Calculated properties

## shandite-type Ni3Sn2S2, +1.5% biaxial strain parallel to (0001)
PET-OMat-S (machine-learned potential) results
volume: 16.9 Å³ per atom
expt.: unstrained Ni3Sn2S2 (R-3m): volume = 16.25 Å³/atom (diffraction)

## fcc rubidium
PBEsol results
volume: 86.7 Å³ per atom
expt.: Rb (Im-3m): volume = 88.14 Å³/atom (77 K, diffraction)

## WTaGe2Si2 [#123]
PBEsol results
volume: 14.6 Å³ per atom

## B1 sodium bromide, -1.5% biaxial strain parallel to (110)
r2SCAN results
volume: 25.5 Å³ per atom
expt.: unstrained NaBr (Fm-3m): volume = 26.64 Å³/atom (diffraction)